Relaxed structures from a DFT study of interstitial Mn in HfO2 (Pca21)

They can include metastable forms and reference structures, such as a clean host or a free molecule. Learned potentials proposed many of the starting structures, and made any amorphous part.

A periodic cell (Hf32MnO64, charge -3, net moment 2 μB), relaxed in HSE06:
97
Lattice="10.4923 0 0 5.2462 -10.0601 0 5.2462 0 -10.1175" pbc="T T T"
Hf 16.035 -8.901 -10.099
Mn 13.583 -8.475 -10.092
Hf 18.544 -6.203 -10.098
Hf 13.208 -6.09 -10.077
Hf 10.605 -3.791 -10.092
Hf 8.002 -1.081 -10.1
Hf 10.997 -8.809 -9.998
O 14.601 -9.953 -8.878
O 19.78 -9.86 -8.884
O 11.948 -0.213 -8.855
O 11.818 -5.244 -8.8
O 17.118 -5.238 -8.846
O 9.237 -4.809 -8.83
O 14.484 -4.786 -8.845
O 6.55 -0.396 -8.752
O 16.463 -7.91 -8.288
O 5.911 -2.933 -8.257
O 11.204 -2.878 -8.277
O 8.577 -2.198 -8.282
O 13.81 -2.169 -8.275
O 8.533 -7.145 -8.245
O 13.827 -7.1 -8.173
O 11.058 -7.977 -8.007
Hf 12.898 -8.874 -7.599
Hf 18.252 -8.904 -7.618
Hf 15.564 -6.196 -7.587
Hf 7.675 -3.856 -7.577
Hf 12.947 -3.869 -7.564
Hf 5.049 -1.183 -7.582
Hf 10.331 -1.192 -7.588
Hf 10.289 -6.181 -7.538
O 14.352 -9.893 -6.373
O 11.757 -0.223 -6.369
O 9.109 -9.875 -6.334
O 6.463 -5.235 -6.285
O 11.721 -5.223 -6.288
O 9.08 -4.835 -6.304
O 14.35 -4.826 -6.294
O 6.465 -0.204 -6.284
O 7.207 -7.92 -5.815
O 15.059 -7.196 -5.786
O 7.175 -2.875 -5.757
O 12.421 -2.873 -5.763
O 9.805 -2.174 -5.761
O 9.802 -7.158 -5.716
O 4.554 -2.189 -5.737
O 12.45 -7.891 -5.646
Hf 15.919 -8.914 -5.155
Hf 10.687 -8.863 -5.059
Hf 8.033 -1.161 -5.085
Hf 13.308 -1.183 -5.063
Hf 8.033 -6.222 -5.04
Hf 13.352 -6.209 -4.995
Hf 5.423 -3.88 -5.006
Hf 10.675 -3.865 -5.026
O 14.518 -9.868 -3.867
O 9.288 -9.891 -3.841
O 11.934 -5.223 -3.77
O 9.298 -4.852 -3.792
O 6.657 -0.195 -3.796
O 11.875 -0.235 -3.849
O 6.713 -5.219 -3.737
O 14.586 -4.873 -3.744
O 5.924 -7.911 -3.464
O 8.628 -7.238 -3.309
O 3.327 -2.183 -3.255
O 8.564 -2.169 -3.278
O 11.202 -7.904 -3.214
O 13.874 -7.194 -3.167
O 11.193 -2.884 -3.232
O 5.956 -2.838 -3.24
Hf 7.645 -8.881 -2.579
Hf 12.974 -8.903 -2.552
Hf 10.305 -1.156 -2.563
Hf 10.307 -6.214 -2.516
Hf 12.965 -3.865 -2.492
Hf 7.698 -3.817 -2.494
Hf 5.072 -1.147 -2.534
Hf 5.205 -6.344 -2.374
O 14.293 -9.936 -1.368
O 9.145 -9.83 -1.331
O 6.87 -7.44 -1.303
O 11.708 -5.236 -1.254
O 9.108 -4.806 -1.294
O 1.176 -0.229 -1.339
O 6.499 -0.213 -1.284
O 6.4 -5.027 -1.236
O 3.825 -4.849 -1.232
O 12.468 -7.883 -0.74
O 9.781 -7.176 -0.7
O 1.898 -2.864 -0.714
O 7.166 -2.813 -0.678
O 9.791 -2.183 -0.729
O 4.516 -2.146 -0.744
O 4.56 -7.172 -0.556
Hf 10.671 -3.852 -0.005
Hf 8.095 -1.132 -0.02

A periodic cell (Hf32MnO64, net moment 3 μB), relaxed in HSE06 with forces of up to 0.11 eV/Å left:
97
Lattice="10.4923 0 0 5.2462 -10.0601 0 5.2462 0 -10.1175" pbc="T T T"
Hf 16.113 -8.896 -10.108
Hf 18.561 -6.183 -10.105
Hf 10.642 -3.806 -10.105
Hf 15.947 -3.839 -10.105
Hf 8.029 -1.145 -10.074
Hf 10.735 -8.883 -10.043
Mn 13.618 -8.451 -10
O 14.574 -9.895 -8.88
O 17.136 -5.238 -8.855
O 14.502 -4.807 -8.857
O 19.76 -9.859 -8.846
O 11.873 -5.204 -8.839
O 9.268 -4.824 -8.846
O 6.536 -0.403 -8.757
O 11.948 -0.197 -8.848
O 16.476 -7.902 -8.293
O 8.56 -7.173 -8.282
O 13.795 -7.2 -8.304
O 11.195 -2.858 -8.287
O 8.573 -2.187 -8.286
O 13.809 -2.174 -8.291
O 11.127 -7.922 -8.221
O 5.917 -2.944 -8.241
Hf 12.84 -8.952 -7.555
Hf 18.233 -8.891 -7.569
Hf 10.306 -6.189 -7.566
Hf 15.554 -6.216 -7.604
Hf 7.686 -3.87 -7.572
Hf 12.935 -3.852 -7.56
Hf 5.043 -1.213 -7.563
Hf 10.321 -1.181 -7.574
O 9.087 -9.895 -6.312
O 14.316 -9.894 -6.34
O 6.459 -5.252 -6.316
O 11.705 -5.223 -6.31
O 14.332 -4.853 -6.325
O 9.085 -4.844 -6.314
O 6.436 -0.21 -6.273
O 11.711 -0.202 -6.34
O 9.777 -7.199 -5.767
O 15.025 -7.209 -5.806
O 12.404 -2.876 -5.763
O 9.791 -2.171 -5.762
O 7.181 -7.923 -5.75
O 12.392 -7.89 -5.736
O 7.172 -2.887 -5.745
O 4.529 -2.2 -5.74
Hf 15.886 -8.897 -5.106
Hf 8.035 -6.207 -5.053
Hf 8.033 -1.181 -5.05
Hf 13.289 -1.2 -5.059
Hf 10.661 -8.875 -5.034
Hf 13.295 -6.211 -5.046
Hf 5.418 -3.886 -5.047
Hf 10.656 -3.862 -5.038
O 9.255 -9.875 -3.808
O 14.525 -9.87 -3.812
O 6.663 -5.222 -3.778
O 11.904 -5.223 -3.786
O 14.539 -4.854 -3.776
O 9.274 -4.844 -3.794
O 6.652 -0.185 -3.784
O 11.872 -0.219 -3.825
O 5.943 -7.892 -3.331
O 8.604 -7.204 -3.258
O 11.21 -7.898 -3.219
O 13.846 -7.196 -3.242
O 11.198 -2.868 -3.23
O 5.954 -2.846 -3.245
O 3.329 -2.16 -3.232
O 8.588 -2.142 -3.229
Hf 7.664 -8.898 -2.657
Hf 12.993 -8.901 -2.546
Hf 5.104 -6.228 -2.491
Hf 10.34 -6.202 -2.523
Hf 12.953 -3.857 -2.518
Hf 7.691 -3.818 -2.543
Hf 5.079 -1.156 -2.525
Hf 10.34 -1.157 -2.516
O 14.376 -9.866 -1.278
O 9.125 -9.812 -1.304
O 11.729 -5.219 -1.26
O 6.451 -5.122 -1.27
O 3.852 -4.824 -1.256
O 9.128 -4.764 -1.295
O 6.537 -0.22 -1.279
O 1.266 -0.142 -1.276
O 7.045 -7.666 -0.949
O 12.483 -7.878 -0.745
O 4.555 -7.185 -0.678
O 9.82 -7.158 -0.666
O 1.925 -2.853 -0.707
O 7.186 -2.854 -0.692
O 4.546 -2.124 -0.713
O 9.83 -2.141 -0.692
Hf 8.03 -5.979 -0.026
Hf 8.087 -1.166 -0.002

A periodic cell (Hf32MnO64, charge +5, net moment 2 μB), relaxed in DD-RSH-CAM with forces of up to 0.15 eV/Å left:
97
Lattice="10.4923 0 0 5.2462 -10.0601 0 5.2462 0 -10.1175" pbc="T T T"
Hf 13.313 -6.229 -10.104
Hf 13.283 -1.223 -10.105
O 11.916 -5.199 -8.854
O 9.261 -4.904 -8.872
O 14.53 -4.845 -8.854
O 6.744 -0.193 -8.877
O 11.861 -0.234 -8.856
O 14.553 -9.892 -8.82
O 17.188 -5.28 -8.827
O 19.989 -9.846 -8.732
O 16.331 -7.798 -8.45
O 6.005 -2.942 -8.39
O 8.6 -2.248 -8.382
O 11.175 -7.837 -8.343
O 13.777 -7.193 -8.33
O 11.197 -2.892 -8.314
O 13.868 -2.149 -8.311
O 8.672 -7.444 -8.118
Hf 13.021 -8.933 -7.65
Hf 15.538 -6.148 -7.574
Hf 10.422 -5.981 -7.612
Hf 7.706 -3.89 -7.6
Hf 12.961 -3.816 -7.591
Hf 5.148 -1.394 -7.572
Hf 10.239 -1.27 -7.552
Hf 17.698 -8.871 -7.497
Mn 9.893 -8.677 -7.372
O 11.169 -9.737 -6.563
O 13.999 -9.991 -6.259
O 8.752 -9.724 -6.348
O 11.765 -5.194 -6.295
O 6.453 -5.132 -6.302
O 9.103 -4.928 -6.321
O 14.364 -4.761 -6.304
O 11.373 -0.062 -6.274
O 10.034 -7.385 -6.042
O 7.025 -2.659 -5.973
O 14.904 -7.246 -5.884
O 17.461 -7.752 -5.785
O 12.36 -2.795 -5.838
O 9.722 -2.275 -5.782
O 4.511 -2.106 -5.79
O 12.415 -7.823 -5.71
Hf 7.993 -6.181 -5.048
Hf 13.395 -6.071 -5.004
Hf 10.7 -3.86 -4.999
Hf 5.43 -3.799 -5.049
Hf 13.244 -1.196 -5.015
Hf 15.79 -8.776 -4.868
Hf 8.083 -1.314 -4.896
Hf 10.581 -8.772 -4.631
O 6.7 -0.108 -3.883
O 6.714 -5.226 -3.791
O 11.958 -5.219 -3.763
O 9.295 -4.91 -3.789
O 14.602 -4.867 -3.77
O 11.951 -0.149 -3.787
O 9.303 -10.011 -3.745
O 14.583 -9.973 -3.698
O 8.886 -7.454 -3.596
O 14.007 -7.333 -3.39
O 11.272 -2.873 -3.274
O 6.101 -2.818 -3.34
O 3.398 -2.26 -3.32
O 6.104 -7.843 -3.205
O 8.679 -2.262 -3.199
O 11.379 -7.84 -3.082
Hf 7.776 -8.921 -2.524
Hf 13.064 -8.918 -2.462
Hf 5.12 -6.216 -2.469
Hf 10.371 -6.174 -2.486
Hf 7.746 -3.905 -2.484
Hf 13.002 -3.864 -2.485
Hf 5.12 -1.268 -2.499
Hf 10.404 -1.25 -2.464
O 9.136 -9.925 -1.256
O 6.494 -5.219 -1.254
O 3.853 -4.914 -1.255
O 9.132 -4.885 -1.265
O 1.298 -0.217 -1.295
O 6.524 -0.234 -1.312
O 14.4 -9.92 -1.179
O 11.761 -5.277 -1.238
O 9.733 -7.268 -0.833
O 1.908 -2.872 -0.763
O 4.535 -2.245 -0.789
O 12.453 -7.96 -0.668
O 7.18 -7.9 -0.748
O 4.529 -7.263 -0.739
O 7.164 -2.868 -0.721
O 9.797 -2.21 -0.689
Hf 5.491 -8.942 -0.112
Hf 10.652 -8.934 -0.076
Hf 13.276 -6.255 -0.006
Hf 5.424 -3.868 -0.005
Hf 10.69 -3.902 -0.019
Hf 2.818 -1.214 -0.005

A periodic cell (Hf32MnO64, charge +2, net moment 5 μB), relaxed in DD-RSH-CAM with forces of up to 0.12 eV/Å left:
97
Lattice="10.4923 0 0 5.2462 -10.0601 0 5.2462 0 -10.1175" pbc="T T T"
Hf 10.61 -8.854 -10.096
Hf 16.235 -8.882 -10.091
Hf 18.556 -6.152 -10.115
Hf 10.665 -3.829 -10.111
Hf 8.058 -1.34 -10.075
Hf 13.351 -1.214 -10.108
Mn 13.603 -8.668 -9.893
O 12.183 -10.014 -8.913
O 14.805 -9.975 -8.937
O 17.155 -5.171 -8.85
O 9.291 -4.831 -8.853
O 14.533 -4.847 -8.863
O 19.923 -9.93 -8.82
O 11.909 -5.16 -8.847
O 12.119 -0.105 -8.847
O 8.61 -7.206 -8.359
O 13.786 -7.242 -8.381
O 6.045 -2.751 -8.415
O 11.25 -2.806 -8.357
O 11.202 -7.836 -8.282
O 16.53 -7.841 -8.321
O 8.627 -2.214 -8.324
O 13.872 -2.207 -8.316
Hf 10.306 -6.191 -7.57
Hf 15.57 -6.21 -7.602
Hf 7.701 -3.865 -7.568
Hf 12.942 -3.831 -7.555
Hf 10.367 -1.194 -7.559
Hf 18.266 -8.838 -7.515
Hf 5.078 -1.22 -7.524
Hf 12.879 -8.761 -7.292
O 9.052 -9.907 -6.283
O 14.287 -9.915 -6.332
O 6.423 -5.216 -6.329
O 11.69 -5.207 -6.314
O 9.051 -4.852 -6.31
O 14.324 -4.853 -6.329
O 11.685 -0.161 -6.335
O 6.4 -0.129 -6.317
O 14.905 -7.282 -5.91
O 7.114 -7.872 -5.772
O 9.72 -7.232 -5.819
O 12.365 -2.853 -5.802
O 7.107 -2.834 -5.826
O 4.496 -2.205 -5.801
O 9.75 -2.196 -5.793
O 12.304 -7.836 -5.634
Hf 15.869 -8.885 -5.088
Hf 10.57 -8.879 -4.987
Hf 8.019 -6.204 -5.036
Hf 13.284 -6.148 -5.021
Hf 5.401 -3.863 -5.048
Hf 10.629 -3.861 -5.034
Hf 8.02 -1.205 -5.04
Hf 13.252 -1.207 -5.048
O 9.227 -9.896 -3.777
O 14.508 -9.876 -3.805
O 6.649 -5.198 -3.793
O 11.883 -5.223 -3.785
O 9.271 -4.869 -3.786
O 14.523 -4.86 -3.8
O 6.628 -0.185 -3.811
O 11.862 -0.202 -3.826
O 5.937 -7.873 -3.331
O 8.593 -7.235 -3.284
O 13.846 -7.204 -3.283
O 5.965 -2.832 -3.28
O 11.205 -2.85 -3.269
O 3.342 -2.2 -3.283
O 8.587 -2.169 -3.277
O 11.175 -7.923 -3.19
Hf 7.637 -8.907 -2.627
Hf 12.977 -8.901 -2.578
Hf 12.939 -3.869 -2.553
Hf 5.082 -6.216 -2.515
Hf 10.316 -6.236 -2.504
Hf 7.692 -3.822 -2.55
Hf 5.066 -1.174 -2.524
Hf 10.332 -1.161 -2.524
O 8.986 -9.914 -1.286
O 14.321 -9.862 -1.251
O 6.452 -5.151 -1.275
O 11.694 -5.231 -1.258
O 3.836 -4.831 -1.278
O 9.098 -4.823 -1.286
O 6.506 -0.216 -1.28
O 1.164 -0.107 -1.275
O 7.073 -7.707 -0.864
O 12.499 -7.842 -0.788
O 12.399 -2.888 -0.781
O 4.537 -2.187 -0.761
O 9.81 -2.179 -0.756
O 9.758 -7.263 -0.659
O 4.543 -7.171 -0.732
O 7.183 -2.859 -0.731
Hf 7.996 -5.99 -0.03
Hf 10.675 -3.853 -0.008

A periodic cell (Hf32MnO64, net moment 1 μB), relaxed in DD-RSH-CAM with forces of up to 0.12 eV/Å left:
97
Lattice="10.4923 0 0 5.2462 -10.0601 0 5.2462 0 -10.1175" pbc="T T T"
Hf 16.103 -8.88 -10.09
Hf 18.569 -6.188 -10.102
Hf 10.64 -3.802 -10.1
Hf 15.941 -3.835 -10.1
Hf 13.326 -1.165 -10.111
Hf 8.008 -1.143 -10.053
Hf 10.762 -8.887 -10.032
Mn 13.676 -8.544 -9.944
O 17.152 -5.231 -8.856
O 14.512 -4.839 -8.857
O 14.575 -9.907 -8.848
O 19.765 -9.868 -8.839
O 11.893 -5.188 -8.845
O 9.285 -4.839 -8.847
O 11.957 -0.183 -8.836
O 6.531 -0.407 -8.728
O 13.774 -7.253 -8.421
O 16.488 -7.882 -8.299
O 8.578 -7.188 -8.3
O 11.202 -2.847 -8.302
O 8.582 -2.2 -8.291
O 13.822 -2.188 -8.308
O 11.157 -7.914 -8.242
O 5.92 -2.942 -8.25
Hf 18.237 -8.889 -7.555
Hf 10.312 -6.198 -7.563
Hf 15.563 -6.211 -7.604
Hf 7.689 -3.866 -7.57
Hf 12.935 -3.845 -7.557
Hf 5.04 -1.215 -7.552
Hf 10.323 -1.187 -7.559
Hf 12.86 -8.963 -7.544
O 9.072 -9.908 -6.297
O 14.31 -9.909 -6.318
O 6.438 -5.243 -6.323
O 11.694 -5.207 -6.313
O 9.071 -4.86 -6.317
O 14.316 -4.872 -6.329
O 6.427 -0.197 -6.26
O 11.696 -0.184 -6.329
O 15 -7.23 -5.852
O 7.165 -7.902 -5.764
O 12.383 -7.874 -5.76
O 9.768 -7.214 -5.789
O 7.16 -2.88 -5.758
O 12.394 -2.857 -5.779
O 9.78 -2.184 -5.772
O 4.513 -2.211 -5.745
Hf 15.889 -8.889 -5.09
Hf 8.038 -6.208 -5.05
Hf 10.662 -8.872 -5.02
Hf 13.286 -6.212 -5.04
Hf 5.413 -3.878 -5.045
Hf 10.654 -3.858 -5.033
Hf 8.028 -1.187 -5.038
Hf 13.281 -1.196 -5.035
O 9.275 -9.883 -3.778
O 14.537 -9.876 -3.801
O 6.673 -5.198 -3.784
O 11.918 -5.204 -3.787
O 14.548 -4.86 -3.783
O 9.286 -4.849 -3.793
O 6.666 -0.172 -3.776
O 11.89 -0.187 -3.813
O 5.96 -7.867 -3.327
O 8.619 -7.21 -3.289
O 13.862 -7.209 -3.265
O 5.958 -2.825 -3.256
O 11.229 -7.878 -3.243
O 11.21 -2.849 -3.25
O 3.335 -2.166 -3.233
O 8.593 -2.153 -3.243
Hf 7.678 -8.87 -2.624
Hf 12.994 -8.896 -2.537
Hf 5.1 -6.219 -2.49
Hf 10.344 -6.204 -2.519
Hf 7.696 -3.813 -2.538
Hf 12.947 -3.848 -2.506
Hf 5.08 -1.169 -2.505
Hf 10.34 -1.157 -2.508
O 14.352 -9.884 -1.275
O 11.72 -5.202 -1.262
O 6.451 -5.123 -1.268
O 3.846 -4.831 -1.257
O 9.11 -4.772 -1.29
O 6.509 -0.199 -1.271
O 1.238 -0.143 -1.276
O 9.06 -9.785 -1.246
O 7.112 -7.678 -0.918
O 12.468 -7.857 -0.761
O 4.568 -7.196 -0.7
O 9.805 -7.157 -0.716
O 1.902 -2.842 -0.719
O 7.165 -2.838 -0.712
O 9.809 -2.155 -0.705
O 4.526 -2.13 -0.723
Hf 8.03 -6.002 -0.032

A periodic cell (Hf32MnO64, net moment 3 μB), relaxed in DD-RSH-CAM with forces of up to 0.14 eV/Å left:
97
Lattice="10.4923 0 0 5.2462 -10.0601 0 5.2462 0 -10.1175" pbc="T T T"
Hf 16.146 -8.896 -10.071
Hf 18.557 -6.186 -10.105
Hf 10.636 -3.805 -10.091
Hf 15.936 -3.84 -10.103
Hf 8.022 -1.202 -10.062
Hf 13.33 -1.163 -10.111
Hf 10.732 -8.868 -10.037
Mn 13.716 -8.481 -9.978
O 14.572 -9.95 -8.855
O 17.14 -5.234 -8.856
O 14.504 -4.819 -8.864
O 19.777 -9.867 -8.841
O 11.884 -5.186 -8.844
O 9.278 -4.845 -8.845
O 11.967 -0.212 -8.812
O 6.56 -0.388 -8.748
O 13.788 -7.206 -8.35
O 16.492 -7.891 -8.287
O 8.573 -7.194 -8.304
O 5.93 -2.93 -8.266
O 11.201 -2.851 -8.296
O 8.586 -2.23 -8.306
O 13.825 -2.188 -8.304
O 11.147 -7.913 -8.237
Hf 18.236 -8.892 -7.55
Hf 10.305 -6.196 -7.559
Hf 15.547 -6.219 -7.605
Hf 7.682 -3.88 -7.565
Hf 12.932 -3.843 -7.552
Hf 5.047 -1.214 -7.562
Hf 10.327 -1.189 -7.557
Hf 12.844 -8.952 -7.522
O 9.075 -9.91 -6.304
O 14.304 -9.909 -6.32
O 6.437 -5.243 -6.316
O 11.689 -5.207 -6.311
O 9.066 -4.863 -6.313
O 14.317 -4.864 -6.325
O 6.42 -0.197 -6.267
O 11.695 -0.188 -6.319
O 7.171 -7.91 -5.756
O 12.378 -7.876 -5.751
O 9.762 -7.215 -5.788
O 15.006 -7.228 -5.839
O 7.158 -2.874 -5.762
O 12.392 -2.858 -5.776
O 4.513 -2.213 -5.758
O 9.774 -2.19 -5.769
Hf 15.885 -8.892 -5.093
Hf 10.656 -8.87 -5.02
Hf 8.034 -6.21 -5.042
Hf 13.29 -6.213 -5.044
Hf 5.414 -3.878 -5.044
Hf 10.65 -3.861 -5.028
Hf 8.031 -1.187 -5.037
Hf 13.286 -1.199 -5.041
O 9.266 -9.88 -3.795
O 14.536 -9.876 -3.801
O 6.671 -5.206 -3.777
O 11.92 -5.209 -3.79
O 9.285 -4.852 -3.79
O 14.547 -4.864 -3.782
O 6.66 -0.172 -3.783
O 11.885 -0.202 -3.805
O 5.957 -7.877 -3.333
O 8.617 -7.218 -3.282
O 13.865 -7.211 -3.27
O 5.96 -2.825 -3.261
O 11.221 -7.88 -3.24
O 11.207 -2.851 -3.243
O 3.34 -2.177 -3.247
O 8.598 -2.147 -3.239
Hf 7.671 -8.886 -2.639
Hf 12.991 -8.894 -2.539
Hf 5.102 -6.228 -2.489
Hf 10.339 -6.208 -2.511
Hf 12.95 -3.859 -2.519
Hf 7.685 -3.801 -2.546
Hf 5.076 -1.151 -2.508
Hf 10.343 -1.152 -2.502
O 14.365 -9.87 -1.273
O 9.076 -9.848 -1.286
O 11.714 -5.197 -1.266
O 6.441 -5.109 -1.27
O 3.84 -4.834 -1.258
O 9.105 -4.746 -1.297
O 6.534 -0.222 -1.276
O 1.256 -0.123 -1.254
O 7.083 -7.649 -0.936
O 12.478 -7.837 -0.79
O 4.562 -7.188 -0.697
O 9.798 -7.123 -0.691
O 1.913 -2.854 -0.722
O 7.175 -2.843 -0.701
O 4.532 -2.145 -0.726
O 9.823 -2.144 -0.7
Hf 8.013 -5.94 -0.044

A periodic cell (Hf32MnO64, charge -3), relaxed in DD-RSH-CAM with forces of up to 0.12 eV/Å left:
97
Lattice="10.4923 0 0 5.2462 -10.0601 0 5.2462 0 -10.1175" pbc="T T T"
Hf 16.038 -8.882 -10.099
Hf 18.565 -6.21 -10.093
Hf 10.623 -3.801 -10.094
Hf 7.962 -1.094 -10.11
Hf 11 -8.86 -10.022
Hf 13.253 -6.207 -9.921
O 19.762 -9.869 -8.888
O 14.529 -9.841 -8.946
O 11.919 -0.189 -8.862
O 11.824 -5.21 -8.794
O 17.15 -5.224 -8.837
O 9.255 -4.814 -8.827
O 14.524 -4.799 -8.818
O 6.522 -0.401 -8.757
O 16.427 -7.885 -8.29
O 8.547 -7.156 -8.259
O 5.927 -2.922 -8.276
O 11.212 -2.846 -8.28
O 8.588 -2.163 -8.288
O 13.82 -2.176 -8.287
O 11.088 -7.937 -8.078
O 13.752 -6.901 -7.882
Hf 12.944 -8.772 -7.681
Hf 18.243 -8.898 -7.609
Hf 12.953 -3.862 -7.551
Hf 7.686 -3.832 -7.58
Hf 5.06 -1.176 -7.578
Hf 10.31 -1.159 -7.614
Hf 10.296 -6.172 -7.533
Hf 15.599 -6.156 -7.518
O 14.357 -9.859 -6.407
O 11.741 -0.198 -6.382
O 9.096 -9.873 -6.346
O 6.482 -5.193 -6.269
O 11.711 -5.198 -6.287
O 9.078 -4.832 -6.3
O 6.471 -0.163 -6.301
O 14.372 -4.768 -6.25
O 7.197 -7.899 -5.819
O 12.414 -2.861 -5.77
O 7.163 -2.841 -5.784
O 9.805 -2.153 -5.793
O 9.8 -7.172 -5.739
O 15.108 -7.155 -5.707
O 4.562 -2.168 -5.736
O 12.441 -7.885 -5.647
Hf 10.695 -8.868 -5.056
Hf 15.923 -8.905 -5.13
Hf 13.308 -1.181 -5.068
Hf 8.027 -1.138 -5.111
Hf 8.051 -6.22 -5.028
Hf 13.348 -6.209 -5.021
Hf 5.43 -3.85 -4.984
Hf 10.668 -3.849 -5.03
O 9.296 -9.918 -3.858
O 14.512 -9.877 -3.877
O 11.869 -0.234 -3.87
O 11.943 -5.218 -3.775
O 9.317 -4.876 -3.783
O 6.665 -0.194 -3.798
O 6.728 -5.215 -3.739
O 14.604 -4.892 -3.727
O 5.933 -7.914 -3.404
O 8.629 -7.258 -3.314
O 11.197 -2.886 -3.254
O 3.336 -2.209 -3.278
O 8.557 -2.204 -3.313
O 11.198 -7.914 -3.201
O 13.856 -7.205 -3.188
O 5.967 -2.851 -3.225
Hf 7.652 -8.915 -2.583
Hf 10.279 -1.186 -2.582
Hf 12.971 -8.903 -2.546
Hf 10.301 -6.226 -2.503
Hf 7.714 -3.85 -2.458
Hf 12.958 -3.869 -2.489
Hf 5.07 -1.167 -2.528
Hf 5.172 -6.298 -2.415
O 14.279 -9.96 -1.37
O 9.13 -9.888 -1.373
O 1.133 -0.272 -1.374
O 9.102 -4.87 -1.261
O 6.487 -0.201 -1.274
O 7.007 -7.556 -1.183
O 11.701 -5.262 -1.247
O 6.392 -5.067 -1.24
O 3.814 -4.86 -1.229
O 9.751 -2.222 -0.757
O 12.462 -7.887 -0.724
O 9.757 -7.24 -0.681
O 12.358 -2.881 -0.743
O 7.155 -2.821 -0.685
O 4.51 -2.168 -0.746
O 4.575 -7.191 -0.626
Mn 8.31 -8.594 -0.137
Hf 10.665 -3.871 -0.003
Hf 8.086 -1.146 -0.013

A periodic cell (Hf32MnO64, charge -1), relaxed in DD-RSH-CAM with forces of up to 0.11 eV/Å left:
97
Lattice="10.4923 0 0 5.2462 -10.0601 0 5.2462 0 -10.1175" pbc="T T T"
Hf 16.085 -8.885 -10.084
Hf 18.574 -6.203 -10.096
Hf 10.628 -3.79 -10.098
Hf 15.936 -3.84 -10.096
Hf 7.993 -1.078 -10.062
Hf 10.867 -8.883 -10.011
Mn 13.698 -8.491 -9.982
O 14.597 -9.885 -8.868
O 17.151 -5.236 -8.85
O 14.506 -4.828 -8.85
O 19.769 -9.866 -8.85
O 11.875 -5.196 -8.831
O 9.276 -4.827 -8.84
O 11.956 -0.191 -8.837
O 6.502 -0.449 -8.717
O 13.811 -7.219 -8.384
O 16.495 -7.883 -8.3
O 8.577 -7.178 -8.287
O 11.201 -2.851 -8.295
O 8.58 -2.181 -8.285
O 13.815 -2.189 -8.306
O 11.152 -7.903 -8.208
O 5.909 -2.955 -8.241
Hf 12.867 -8.953 -7.605
Hf 18.245 -8.892 -7.572
Hf 10.308 -6.185 -7.555
Hf 15.562 -6.207 -7.6
Hf 7.685 -3.853 -7.572
Hf 12.935 -3.851 -7.556
Hf 10.324 -1.181 -7.568
Hf 5.026 -1.218 -7.546
O 9.076 -9.904 -6.305
O 14.32 -9.905 -6.343
O 6.444 -5.237 -6.31
O 11.693 -5.203 -6.302
O 9.069 -4.852 -6.31
O 14.316 -4.868 -6.32
O 6.433 -0.195 -6.266
O 11.708 -0.187 -6.337
O 7.174 -7.902 -5.779
O 12.395 -7.869 -5.752
O 9.773 -7.206 -5.78
O 15.014 -7.219 -5.836
O 7.159 -2.872 -5.76
O 12.397 -2.857 -5.777
O 9.785 -2.179 -5.772
O 4.514 -2.215 -5.737
Hf 15.896 -8.889 -5.104
Hf 8.028 -1.172 -5.057
Hf 10.678 -8.868 -5.031
Hf 8.038 -6.212 -5.045
Hf 13.294 -6.218 -5.028
Hf 5.417 -3.88 -5.028
Hf 10.657 -3.854 -5.027
Hf 13.284 -1.192 -5.037
O 9.286 -9.891 -3.804
O 14.535 -9.876 -3.822
O 6.69 -5.2 -3.769
O 11.922 -5.205 -3.776
O 9.296 -4.856 -3.786
O 14.562 -4.87 -3.768
O 6.67 -0.174 -3.778
O 11.888 -0.19 -3.822
O 5.953 -7.869 -3.356
O 8.627 -7.223 -3.298
O 8.584 -2.164 -3.26
O 11.227 -7.88 -3.239
O 13.86 -7.21 -3.247
O 11.204 -2.853 -3.249
O 5.956 -2.828 -3.248
O 3.33 -2.175 -3.241
Hf 7.676 -8.878 -2.608
Hf 12.993 -8.901 -2.534
Hf 5.116 -6.24 -2.467
Hf 10.332 -6.212 -2.512
Hf 7.696 -3.815 -2.516
Hf 12.943 -3.843 -2.487
Hf 5.068 -1.161 -2.506
Hf 10.325 -1.157 -2.521
O 14.335 -9.91 -1.304
O 9.064 -9.808 -1.294
O 11.705 -5.214 -1.253
O 6.426 -5.099 -1.257
O 9.095 -4.809 -1.279
O 1.222 -0.168 -1.303
O 6.503 -0.2 -1.27
O 3.83 -4.838 -1.247
O 7.103 -7.638 -1.007
O 12.47 -7.863 -0.757
O 4.579 -7.193 -0.68
O 9.79 -7.207 -0.702
O 1.889 -2.837 -0.716
O 7.16 -2.828 -0.705
O 9.793 -2.176 -0.721
O 4.518 -2.129 -0.725
Hf 8.005 -6.045 0
Hf 8.085 -1.153 0.001
